DFT results

crystal, symmetry, system, theory, remark, result, measured
PtNi2Ta, I4/mmm, -, r²SCAN, -, net magnetic moment μ 0.00 μB per atom, -
Al2(CN2)3, R-3c, -, HSE, -, net magnetic moment μ 0.00 μB per atom, -
VP2O7, Fdd2, -, r²SCAN, -, maximum on-site magnetic moment 0.70 Bohr magnetons; saturation magnetization 0.00 T; energy change from FM to the most stable non-FM ordering -1 meV per magnetic atom, -
B20 FeGe, P213, -, r²SCAN, -, maximum on-site magnetic moment 2.26 Bohr magnetons; saturation magnetization 0.00 T; unsigned degree of spin polarisation at EF 0.00 %; energy change from FM to the most stable non-FM ordering -16.3 meV per magnetic atom, "ordered moment 1 μB (cubic B20, for Fe, quoted from earlier work), saturation moment per atom 0.5 μB (B20, bulk, field-saturated helimagnet)"
Ni3Cr4O9, C2/c, -, r²SCAN, -, density 5.70 g/cm³; formation energy with respect to competing phases 71 meV per atom; cohesive energy (E_coh) 5.23 eV/atom, -
Hf4PbO2, P63/mmc, -, r²SCAN, -, net magnetic moment μ 0.00 μB per atom, -
MgSnSe3, R-3, -, r²SCAN+rVV10, -, volume per atom 24.3 Å³ per atom, -
Mo3Sb2O12, Pbcn, (010) facet, r²SCAN, -, ionization energy 8.30 eV, -
Au2Ti4N3, P-3m1, (0001) surface, r²SCAN, "on (0001), next to Au", "kinetic barrier to dissociative adsorption of H2O gas with the r2SCAN meta-GGA 1.49 eV; r2SCAN H2O* dissociation barrier 1.76 eV; energy of the H2O dissociation transition state with the r2SCAN functional 1.49 eV; E_ads(dissociated H2O, adjacent fragments, r2SCAN) 1.13 eV", -
Na2Ge2O5, P21/c, -, HSEsol, -, computed band gap 4.99 eV, -
Al3Ir4KGe, P4/nmm, (001) facet, r²SCAN+rVV10, -, surface energy per unit area 0.17 J m-2, -
Sc5Se6S2, P4_332, -, r²SCAN+rVV10, -, ΔEf -1.88 eV/atom, -